DFT results

Boltzmann equation in PET-OMat, on a structure that the potential relaxed and DFT didn't predicts that MnBO3 [C2/c] (temperature: 300) (remark: without scattering by spins) has a Tr(κL)/3 at room temperature (BTE, ML interatomic potential) of 12.25 W/m-K, a BTE-calculated κ_latt in the direction of easiest heat flow at room temperature (ML interatomic potential) of 16.12 W/m-K, a lowest principal lattice thermal conductivity (LTC) at room temperature from a phonon BTE calculation with a machine learning potential (MLP) of 6.74 W/m-K, a lattice thermal conductivity anisotropy ratio κ_max/κ_min at room temperature (BTE, machine-learned potential) of 2.39, a κL,avg (300 K, isotopically pure, BTE, MLIP) of 12.34 W/m-K and a 300 K lattice thermal conductivity (LTC) along a from the Peierls–Boltzmann equation using a machine-learned potential of 9.91 W/m-K.
Experiment gives CuGaTe2 (I-42d) a thermal conductivity of 0.064 W/(cm K) (chalcopyrite). Boltzmann equation in PET-MAD, on a structure that the potential relaxed and DFT didn't predicts that CuGaTe2 [I-42d] (temperature: 300) has a Tr(κL)/3 at room temperature (BTE, ML interatomic potential) of 12.10 W/m-K, a BTE-calculated κ_latt in the direction of easiest heat flow at room temperature (ML interatomic potential) of 12.19 W/m-K, a lowest principal lattice thermal conductivity (LTC) at room temperature from a phonon BTE calculation with a machine learning potential (MLP) of 11.94 W/m-K, a lattice thermal conductivity anisotropy ratio κ_max/κ_min at room temperature (BTE, machine-learned potential) of 1.02, a κL,avg (300 K, isotopically pure, BTE, MLIP) of 12.37 W/m-K and an average phonon linewidth-to-frequency ratio at room temperature from the Boltzmann transport equation with a machine-learned interatomic potential of 0.97 %.
Boltzmann equation in PET-MAD, on a structure that the potential relaxed and DFT didn't gives InAlO3 [P63/mmc] (temperature: 300) a Tr(κL)/3 at room temperature (BTE, ML interatomic potential) of 28.96 W/m-K, a BTE-calculated κ_latt in the direction of easiest heat flow at room temperature (ML interatomic potential) of 31.61 W/m-K, a lowest principal lattice thermal conductivity (LTC) at room temperature from a phonon BTE calculation with a machine learning potential (MLP) of 23.66 W/m-K, a lattice thermal conductivity anisotropy ratio κ_max/κ_min at room temperature (BTE, machine-learned potential) of 1.34, a κL,avg (300 K, isotopically pure, BTE, MLIP) of 29.04 W/m-K and an average phonon linewidth-to-frequency ratio at room temperature from the Boltzmann transport equation with a machine-learned interatomic potential of 1.00 %.
Boltzmann equation in PET-MAD, on a structure that the potential relaxed and DFT didn't predicts that LaCuOS [P4/nmm] (temperature: 300) has a Tr(κL)/3 at room temperature (BTE, ML interatomic potential) of 3.51 W/m-K, a BTE-calculated κ_latt in the direction of easiest heat flow at room temperature (ML interatomic potential) of 4.71 W/m-K, a lowest principal lattice thermal conductivity (LTC) at room temperature from a phonon BTE calculation with a machine learning potential (MLP) of 1.11 W/m-K, a lattice thermal conductivity anisotropy ratio κ_max/κ_min at room temperature (BTE, machine-learned potential) of 4.25, a κL,avg (300 K, isotopically pure, BTE, MLIP) of 3.52 W/m-K and an average phonon linewidth-to-frequency ratio at room temperature from the Boltzmann transport equation with a machine-learned interatomic potential of 7.55 %.
Boltzmann equation in PET-MAD, on a structure that the potential relaxed and DFT didn't predicts that tetragonal ZnIn2SnP4 [No. 121] (temperature: 300, grain: 20) has a Tr(κL)/3 at room temperature (BTE, ML interatomic potential) of 37.79 W/m-K, a BTE-calculated κ_latt in the direction of easiest heat flow at room temperature (ML interatomic potential) of 37.86 W/m-K, a lowest principal lattice thermal conductivity (LTC) at room temperature from a phonon BTE calculation with a machine learning potential (MLP) of 37.75 W/m-K, a lattice thermal conductivity anisotropy ratio κ_max/κ_min at room temperature (BTE, machine-learned potential) of 1.00, a κL,avg (300 K, isotopically pure, BTE, MLIP) of 40.25 W/m-K and an average phonon linewidth-to-frequency ratio at room temperature from the Boltzmann transport equation with a machine-learned interatomic potential of 0.35 %.
In the lab, GaSe (P-6m2) shows a thermal conductivity of 2 W/(m K) (single crystal, along c, 300 K, read from curves of Guseinov & Rasulov 1966). Boltzmann equation in PET-MAD, on a structure that the potential relaxed and DFT didn't predicts that hexagonal gallium(II) selenide [No. 186] (temperature: 300, grain: 20) has a Tr(κL)/3 at room temperature (BTE, ML interatomic potential) of 20.53 W/m-K, a BTE-calculated κ_latt in the direction of easiest heat flow at room temperature (ML interatomic potential) of 30.16 W/m-K, a lowest principal lattice thermal conductivity (LTC) at room temperature from a phonon BTE calculation with a machine learning potential (MLP) of 1.28 W/m-K, a lattice thermal conductivity anisotropy ratio κ_max/κ_min at room temperature (BTE, machine-learned potential) of 23.64, a κL,avg (300 K, isotopically pure, BTE, MLIP) of 21.64 W/m-K and an average phonon linewidth-to-frequency ratio at room temperature from the Boltzmann transport equation with a machine-learned interatomic potential of 0.70 %.
In experiments on Cu2ZnGeTe4 (I-42m), the thermal conductivity is 3.8 W/(m K) (295 K, less the electrons' part, room-temperature lattice conductivity). Boltzmann equation in PET-MAD, on a structure that the potential relaxed and DFT didn't gives tetragonal Cu2ZnGeTe4 [No. 121] (temperature: 300) a Tr(κL)/3 at room temperature (BTE, ML interatomic potential) of 11.07 W/m-K, a BTE-calculated κ_latt in the direction of easiest heat flow at room temperature (ML interatomic potential) of 11.26 W/m-K, a lowest principal lattice thermal conductivity (LTC) at room temperature from a phonon BTE calculation with a machine learning potential (MLP) of 10.69 W/m-K, a lattice thermal conductivity anisotropy ratio κ_max/κ_min at room temperature (BTE, machine-learned potential) of 1.05, a κL,avg (300 K, isotopically pure, BTE, MLIP) of 11.38 W/m-K and an average phonon linewidth-to-frequency ratio at room temperature from the Boltzmann transport equation with a machine-learned interatomic potential of 1.21 %.
Boltzmann equation in PET-MAD, on a structure that the potential relaxed and DFT didn't gives Mg2GeSiN4 [Pc] (temperature: 300) a Tr(κL)/3 at room temperature (BTE, ML interatomic potential) of 49.99 W/m-K, a BTE-calculated κ_latt in the direction of easiest heat flow at room temperature (ML interatomic potential) of 52.92 W/m-K, a lowest principal lattice thermal conductivity (LTC) at room temperature from a phonon BTE calculation with a machine learning potential (MLP) of 47.57 W/m-K, a lattice thermal conductivity anisotropy ratio κ_max/κ_min at room temperature (BTE, machine-learned potential) of 1.11, a κL,avg (300 K, isotopically pure, BTE, MLIP) of 53.55 W/m-K and an average phonon linewidth-to-frequency ratio at room temperature from the Boltzmann transport equation with a machine-learned interatomic potential of 0.44 %.
Boltzmann equation in PET-MAD, on a structure that the potential relaxed and DFT didn't gives chalcopyrite cadmium silicon arsenide [No. 122] (temperature: 300) a Tr(κL)/3 at room temperature (BTE, ML interatomic potential) of 8.66 W/m-K, a BTE-calculated κ_latt in the direction of easiest heat flow at room temperature (ML interatomic potential) of 8.84 W/m-K, a lowest principal lattice thermal conductivity (LTC) at room temperature from a phonon BTE calculation with a machine learning potential (MLP) of 8.29 W/m-K, a lattice thermal conductivity anisotropy ratio κ_max/κ_min at room temperature (BTE, machine-learned potential) of 1.07, a κL,avg (300 K, isotopically pure, BTE, MLIP) of 8.79 W/m-K and an average phonon linewidth-to-frequency ratio at room temperature from the Boltzmann transport equation with a machine-learned interatomic potential of 0.90 %.
Boltzmann equation in PET-OMat, on a structure that the potential relaxed and DFT didn't gives MgFeVMoO8 [P2/m] (temperature: 300, grain: 50) a Tr(κL)/3 at room temperature (BTE, ML interatomic potential) of 5.57 W/m-K, a BTE-calculated κ_latt in the direction of easiest heat flow at room temperature (ML interatomic potential) of 6.76 W/m-K, a lowest principal lattice thermal conductivity (LTC) at room temperature from a phonon BTE calculation with a machine learning potential (MLP) of 4.39 W/m-K, a lattice thermal conductivity anisotropy ratio κ_max/κ_min at room temperature (BTE, machine-learned potential) of 1.54, a κL,avg (300 K, isotopically pure, BTE, MLIP) of 5.63 W/m-K and an average phonon linewidth-to-frequency ratio at room temperature from the Boltzmann transport equation with a machine-learned interatomic potential of 1.87 %.
Boltzmann equation in PET-MAD, on a structure that the potential relaxed and DFT didn't gives trigonal CaSiTeO6 [No. 149] (temperature: 300) a Tr(κL)/3 at room temperature (BTE, ML interatomic potential) of 14.04 W/m-K, a BTE-calculated κ_latt in the direction of easiest heat flow at room temperature (ML interatomic potential) of 17.81 W/m-K, a lowest principal lattice thermal conductivity (LTC) at room temperature from a phonon BTE calculation with a machine learning potential (MLP) of 6.51 W/m-K, a lattice thermal conductivity anisotropy ratio κ_max/κ_min at room temperature (BTE, machine-learned potential) of 2.74, a κL,avg (300 K, isotopically pure, BTE, MLIP) of 14.37 W/m-K and an average phonon linewidth-to-frequency ratio at room temperature from the Boltzmann transport equation with a machine-learned interatomic potential of 0.80 %.
Boltzmann equation in PET-MAD, on a structure that the potential relaxed and DFT didn't predicts that CuZnAlTe3 [Cm] (temperature: 300) has a Tr(κL)/3 at room temperature (BTE, ML interatomic potential) of 10.51 W/m-K, a BTE-calculated κ_latt in the direction of easiest heat flow at room temperature (ML interatomic potential) of 11.00 W/m-K, a lowest principal lattice thermal conductivity (LTC) at room temperature from a phonon BTE calculation with a machine learning potential (MLP) of 10.13 W/m-K, a lattice thermal conductivity anisotropy ratio κ_max/κ_min at room temperature (BTE, machine-learned potential) of 1.09, a κL,avg (300 K, isotopically pure, BTE, MLIP) of 10.77 W/m-K and an average phonon linewidth-to-frequency ratio at room temperature from the Boltzmann transport equation with a machine-learned interatomic potential of 1.12 %.
Boltzmann equation in PET-MAD, on a structure that the potential relaxed and DFT didn't gives BaZnAsF [P4/nmm] (temperature: 300) a Tr(κL)/3 at room temperature (BTE, ML interatomic potential) of 4.03 W/m-K, a BTE-calculated κ_latt in the direction of easiest heat flow at room temperature (ML interatomic potential) of 4.76 W/m-K, a lowest principal lattice thermal conductivity (LTC) at room temperature from a phonon BTE calculation with a machine learning potential (MLP) of 2.58 W/m-K, a lattice thermal conductivity anisotropy ratio κ_max/κ_min at room temperature (BTE, machine-learned potential) of 1.84, a κL,avg (300 K, isotopically pure, BTE, MLIP) of 4.06 W/m-K and an average phonon linewidth-to-frequency ratio at room temperature from the Boltzmann transport equation with a machine-learned interatomic potential of 2.33 %.
Boltzmann equation in PET-MAD, on a structure that the potential relaxed and DFT didn't gives monoclinic AgZnInTe3 [No. 8] (temperature: 300) a Tr(κL)/3 at room temperature (BTE, ML interatomic potential) of 2.93 W/m-K, a BTE-calculated κ_latt in the direction of easiest heat flow at room temperature (ML interatomic potential) of 3.03 W/m-K, a lowest principal lattice thermal conductivity (LTC) at room temperature from a phonon BTE calculation with a machine learning potential (MLP) of 2.79 W/m-K, a lattice thermal conductivity anisotropy ratio κ_max/κ_min at room temperature (BTE, machine-learned potential) of 1.09, a κL,avg (300 K, isotopically pure, BTE, MLIP) of 2.95 W/m-K and an average phonon linewidth-to-frequency ratio at room temperature from the Boltzmann transport equation with a machine-learned interatomic potential of 2.45 %.
Boltzmann equation in PET-MAD, on a structure that the potential relaxed and DFT didn't predicts that trigonal Ca3Al3NbSi2O14 [No. 150] (temperature: 300) has a Tr(κL)/3 at room temperature (BTE, ML interatomic potential) of 1.61 W/m-K, a BTE-calculated κ_latt in the direction of easiest heat flow at room temperature (ML interatomic potential) of 1.79 W/m-K, a lowest principal lattice thermal conductivity (LTC) at room temperature from a phonon BTE calculation with a machine learning potential (MLP) of 1.52 W/m-K, a lattice thermal conductivity anisotropy ratio κ_max/κ_min at room temperature (BTE, machine-learned potential) of 1.18, a κL,avg (300 K, isotopically pure, BTE, MLIP) of 1.63 W/m-K and an average phonon linewidth-to-frequency ratio at room temperature from the Boltzmann transport equation with a machine-learned interatomic potential of 4.73 %.
Boltzmann equation in PET-MAD, on a structure that the potential relaxed and DFT didn't gives cubic Ga7AlSb8 [No. 216] (temperature: 300) a Tr(κL)/3 at room temperature (BTE, ML interatomic potential) of 38.77 W/m-K, a BTE-calculated κ_latt in the direction of easiest heat flow at room temperature (ML interatomic potential) of 38.77 W/m-K, a lowest principal lattice thermal conductivity (LTC) at room temperature from a phonon BTE calculation with a machine learning potential (MLP) of 38.77 W/m-K, a lattice thermal conductivity anisotropy ratio κ_max/κ_min at room temperature (BTE, machine-learned potential) of 1.00, a κL,avg (300 K, isotopically pure, BTE, MLIP) of 39.79 W/m-K and an average phonon linewidth-to-frequency ratio at room temperature from the Boltzmann transport equation with a machine-learned interatomic potential of 0.60 %.